{"compound": "Fr2GeRnF6", "space_group": "I4/mmm", "system": "compare: mixture", "method": "PBE", "DFT-PBE atomic volume [Å³/atom]": 26.30, "GGA-PBE formation energy E_form [eV atom⁻¹]": -2.411}
{"compound": "K4TeI2", "space_group": "P4122", "system": "compare: mixture", "method": "PBE", "DFT-PBE atomic volume [Å³/atom]": 57.24, "GGA-PBE formation energy E_form [eV atom⁻¹]": -1.236}
{"compound": "HfZr5Ir3", "space_group": "Fmmm", "system": "compare: mixture", "method": "PBE", "DFT-PBE atomic volume [Å³/atom]": 20.35, "GGA-PBE formation energy E_form [eV atom⁻¹]": -0.678}
{"compound": "Bi2Ge3Te6", "space_group": "R-3m", "system": "compare: mixture", "method": "PBE", "DFT-PBE atomic volume [Å³/atom]": 31.56, "GGA-PBE formation energy E_form [eV atom⁻¹]": -0.145, "experimental value": "formation enthalpy -234 kJ/mol; Bi2Ge3Te6 (R3m): volume 28.37 Å³/atom (diffraction)"}
{"compound": "Pa2Ru2Sn", "space_group": "P4/mbm", "system": "compare: mixture", "method": "PBE", "DFT-PBE atomic volume [Å³/atom]": 20.87, "GGA-PBE formation energy E_form [eV atom⁻¹]": -0.582}
{"compound": "LaIr3B2", "space_group": "P6/mmm", "system": "compare: mixture", "method": "PBE", "DFT-PBE atomic volume [Å³/atom]": 14.06, "GGA-PBE formation energy E_form [eV atom⁻¹]": -0.633, "experimental value": "volume 13.82 Å³/atom (diffraction)"}
{"compound": "ReO3Br", "space_group": "Cm", "system": "compare: mixture", "method": "PBE", "DFT-PBE atomic volume [Å³/atom]": 30.47, "GGA-PBE formation energy E_form [eV atom⁻¹]": -1.304}
{"compound": "ZrSiSb", "space_group": "P4/nmm", "system": "compare: mixture", "method": "PBE", "DFT-PBE atomic volume [Å³/atom]": 20.49, "GGA-PBE formation energy E_form [eV atom⁻¹]": -0.599}
{"compound": "Cs2CrO4", "space_group": "C2/m", "system": "compare: structure", "method": "PBE", "DFT-PBE atomic volume [Å³/atom]": 22.87, "GGA-PBE formation energy E_form [eV atom⁻¹]": -2.033, "experimental value": "Cs2CrO4 (Pnma): volume 20.71 Å³/atom (diffraction); Cs2CrO4 (orthorhombic, Pnma): formation enthalpy -1429 kJ/mol"}
{"compound": "ZrOS", "space_group": "R-3m", "system": "compare: structure", "method": "PBE", "DFT-PBE atomic volume [Å³/atom]": 18.92, "GGA-PBE formation energy E_form [eV atom⁻¹]": -2.452, "experimental value": "ZrOS (P213): volume 15.40 Å³/atom (diffraction)"}
{"compound": "LuCuTe2", "space_group": "P3m1", "system": "compare: mixture", "method": "PBE", "DFT-PBE atomic volume [Å³/atom]": 27.81, "GGA-PBE formation energy E_form [eV atom⁻¹]": -0.806}
{"compound": "Sr2PdGe2O7", "space_group": "C2/c", "system": "compare: mixture", "method": "PBE", "DFT-PBE atomic volume [Å³/atom]": 14.93, "GGA-PBE formation energy E_form [eV atom⁻¹]": -1.953}